{"formula": "hexagonal BaAu2", "sg": "P6/mmm", "measured": "a = 4.804, c = 4.119 Å", "xc": "PBEsol", "ρ_calc [g/cm³]": 10.82, "a-axis length [Å]": 4.772, "c-axis length [Å]": 4.132}
{"formula": "Sc6N", "sg": "P-31m", "xc": "r²SCAN", "ρ_calc [g/cm³]": 3.123, "average nearest-neighbor distance ⟨dNN⟩ [Å]": 2.230, "a-axis length [Å]": 5.718, "c-axis length [Å]": 5.328, "mean N-site bond distance (CN = 6) [Å]": 2.230}
{"formula": "cubic La3Ag3Bi4", "sg": "I-43d", "xc": "r²SCAN", "ρ_calc [g/cm³]": 9.275, "average nearest-neighbor distance ⟨dNN⟩ [Å]": 2.997, "a-axis length [Å]": 10.41, "mean Ag-site bond distance (CN = 8) [Å]": 3.052}
{"formula": "tetragonal In7N2P5", "sg": "I-4m2", "xc": "r²SCAN", "ρ_calc [g/cm³]": 5.220, "average nearest-neighbor distance ⟨dNN⟩ [Å]": 2.412, "a-axis length [Å]": 4.012, "c-axis length [Å]": 39.01, "mean In-site bond distance (CN = 4) [Å]": 2.449}